Task: estimate the r2SCAN, of the electrons alone, at long wavelengths result for α-Ga4GeO8.
Answer: refractive index n 1.903 and double refraction 0.073

Q: What does r2SCAN, of the electrons alone, at long wavelengths give for CsLuS2 [P-3m1]?
A: The refractive index n is 2.161 and the double refraction is 0.101.

Q: What does r2SCAN, of the electrons alone, at long wavelengths give for LiCdVO4 [No. 63]?
A: The refractive index n is 1.954 and the double refraction is 0.072.

Task: estimate the r2SCAN, of the electrons alone, at long wavelengths result for α-BaAlF5.
Answer: refractive index n 1.488 and double refraction 0.015

Task: estimate the r2SCAN, of the electrons alone, at long wavelengths result for Rb2NaInF6 [No. 225].
Answer: refractive index n 1.446 and double refraction 0.000

Task: estimate the PBEsol, of the electrons alone, at long wavelengths result for Na3Cu3P2 [No. 166].
Answer: refractive index n 3.824 and double refraction 1.432

Q: What does r2SCAN, of the electrons alone, at long wavelengths give for NdTaO4 [P2/c]?
A: The refractive index n is 2.078 and the double refraction is 0.112.

Q: What does r2SCAN, of the electrons alone, at long wavelengths give for Cs5Pb3F11 [No. 46]?
A: The refractive index n is 1.602 and the double refraction is 0.026.

Q: What does r2SCAN, of the electrons alone, at long wavelengths give for Sr7W4O19 [No. 15]?
A: The refractive index n is 2.049 and the double refraction is 0.068.

When BAs (F-43m) is measured, the refractive index is 3.29 (at 657 nm, Fabry-Perot interference).
Task: estimate the r2SCAN, of the electrons alone result for cubic BAs.
Answer: refractive index n 3.053 and double refraction 0.000

Q: What does r2SCAN, of the electrons alone, at long wavelengths give for ZnHfF6 [No. 149]?
A: The refractive index n is 1.518 and the double refraction is 0.028.

Q: What does r2SCAN, of the electrons alone, at long wavelengths give for Ti2PoO6 [P-31m]?
A: The refractive index n is 2.663 and the double refraction is 0.060.

Task: estimate the r2SCAN, of the electrons alone, at long wavelengths result for Li2BeH4 [I-4].
Answer: refractive index n 1.686 and double refraction 0.012

Task: estimate the r2SCAN, of the electrons alone, at long wavelengths result for K3Li(SO4)2 [No. 164].
Answer: refractive index n 1.530 and double refraction 0.011

Q: What does r2SCAN, of the electrons alone, at long wavelengths give for CsY(SeO3)2 [No. 205]?
A: The refractive index n is 1.788 and the double refraction is 0.000.

Task: estimate the r2SCAN, of the electrons alone result for IrSI [F-43m].
Answer: refractive index n 2.902 and double refraction 0.000

Task: estimate the r2SCAN, of the electrons alone, at long wavelengths result for Li5ScCl8 [Cmmm].
Answer: refractive index n 1.705 and double refraction 0.034

Task: estimate the r2SCAN, of the electrons alone, at long wavelengths result for NaCuO [No. 139].
Answer: refractive index n 2.085 and double refraction 0.217

Task: estimate the PBEsol, of the electrons alone, at long wavelengths result for Ti2NbO2N3 [No. 63].
Answer: refractive index n 3.281 and double refraction 0.946

Q: What does r2SCAN, of the electrons alone, at long wavelengths give for Li2AgSb [No. 216]?
A: The refractive index n is 3.928 and the double refraction is 0.000.

Task: estimate the r2SCAN, of the electrons alone result for Cu2P2SeS [No. 9].
Answer: refractive index n 3.470 and double refraction 0.312

In experiments on Na3AlF6 (P21/c), the refractive index is 1.32 (at 550 nm) and the size of the birefringence is 0.001 (cryolite, monoclinic, at 589 nm, maximum birefringence).
Q: What does r2SCAN, of the electrons alone, at long wavelengths give for α-Na3AlF6?
A: The refractive index n is 1.356 and the double refraction is 0.002.

Task: estimate the r2SCAN, of the electrons alone, at long wavelengths result for AcGaO3 [No. 167].
Answer: refractive index n 2.119 and double refraction 0.011

Task: estimate the r2SCAN, of the electrons alone, at long wavelengths result for Na2BeCl4 [Pmn21].
Answer: refractive index n 1.476 and double refraction 0.012

Q: What does r2SCAN, of the electrons alone, at long wavelengths give for Ba3In2WO9 [No. 164]?
A: The refractive index n is 2.120 and the double refraction is 0.008.

Task: estimate the r2SCAN, of the electrons alone, at long wavelengths result for NaLiBeF4 [No. 62].
Answer: refractive index n 1.343 and double refraction 0.010

Task: estimate the r2SCAN, of the electrons alone result for K2Se3 [No. 36].
Answer: refractive index n 2.322 and double refraction 0.832

Q: What does HSE06+D3, of the electrons alone, at long wavelengths give for PbIF [No. 129]?
A: The refractive index n is 2.359 and the double refraction is 0.356.

Q: What does r2SCAN, of the electrons alone, at long wavelengths give for PbCeV2O8 [No. 119]?
A: The refractive index n is 2.506 and the double refraction is 0.207.

Q: What does r2SCAN, of the electrons alone, at long wavelengths give for PdP2 [No. 15]?
A: The refractive index n is 4.300 and the double refraction is 0.291.

Q: What does r2SCAN, of the electrons alone, at long wavelengths give for AlSi2O4(PO4) [P1]?
A: The refractive index n is 1.492 and the double refraction is 0.005.

Q: What does r2SCAN, of the electrons alone, at long wavelengths give for Cs2ZrSCl4 [No. 99]?
A: The refractive index n is 1.773 and the double refraction is 0.383.